Simulation summary

Calculations on rhombohedral AuIn$_{4}$Sb$_{5}$ (R$\bar{3}$m, No. 166) with PET-MAD-S 1.6 (machine-learned potential) yield a volume of 27 Å³ per atom.
With AM05, we obtain for tetragonal Al$_{2}$SSe$_{2}$ (I4$_{1}$md, No. 109) (at 4 GPa) a theoretical band gap of 2.4 eV.
Calculations on Cd4HfSiO8 (P2/m) with SevenNet-l3i5+D3(BJ) (machine-learned potential) yield a bulk modulus of 155 GPa.
With hybrid DFT (HSE06), we obtain for tetragonal InCo$_{6}$Sb (P4/mmm, No. 123) a net magnetic moment of 1.3 μB per atom.
With DFT (r2SCAN), we obtain for monoclinic Zn$_{4}$Sr$_{3}$Si$_{2}$ (C2/m, No. 12) (+2.25% (001) biaxial strain) a longest distance from Sr to its first shell of neighbours of 3.487 Å and a strain normal to the (001) plane of -1.139 %.
Calculations on orthorhombic GaPt$_{8}$Ge$_{2}$ (Immm, No. 71) with PET-OMat-S (machine-learned potential) yield a shear modulus (Hill average) of 42.69 GPa, a Young's modulus (Hill average) of 119.0 GPa, a Poisson's ratio (Hill average) of 0.393, a longitudinal speed of sound in a polycrystal of 3.790 km/s, a transverse speed of sound in a polycrystal of 1.589 km/s and an elastic Debye temperature of 213.0 K.
With DFT (PBEsol), we obtain for monoclinic BiO$_{2}$ (bismuth tetroxide) (C2/c, No. 15) (+3% (100) biaxial strain) a volume of 15 Å³ per atom. In the lab, unstrained BiO2 (C2/c) shows a volume of 13.98 Å³/atom (diffraction).
With DFT (r2SCAN), we obtain for trigonal Pb$_{2}$SeTe (P$\bar{3}$m1, No. 164) a formation energy of -0.4 eV per atom.
Calculations on CaSrTi2O6 (P4/mmm) with PBE0 yield a theoretical band gap of 4.0 eV.
Calculations on tetragonal Sn$_{2}$Cd$_{2}$SeS$_{3}$ (I4/mmm, No. 139) with DFT (PBEsol) yield a formation energy of -0.5 eV per atom.
Calculations on tetragonal In$_{4}$Fe$_{5}$Mn (P4/mmm, No. 123) with HSE12 yield a theoretical band gap of 0.0 eV.
With PBEsol+DMFT, we obtain for tetragonal GaAuCu$_{2}$Se$_{4}$ (I$\bar{4}$2m, No. 121) (-1% (100) biaxial strain) a largest lasting moment of a d shell in the paramagnet of 0.015 μB, a largest instantaneous moment of a d shell of 0.375 μB and a mass enhancement of the quasiparticles of 1.004.
Calculations on C5FeS5 (C2/c) with rVV10 yield a mean electron effective mass of 2.83 electron masses.
With SCAN+rVV10, we obtain for cubic TiYBr$_{6}$ (Fm$\bar{3}$m, No. 225) (remark: doubtful: it includes the strain energy of another functional's geometry) a formation energy of -1.8 eV per atom.
With DFT (LDA), we obtain for orthorhombic CoFe$_{7}$ (Pmmm, No. 47) a density of states within about 0.2 eV of the Fermi level of 0.919 states/eV per atom, a spin polarisation near the Fermi level of 27.30 % and a largest spin moment on one atom of 2.493 μB.
Calculations on TaTi5 (P6/mmm) with optB88-vdW (remark: doubtful: it includes the strain energy of another functional's geometry) yield a formation energy of 0.0 eV per atom.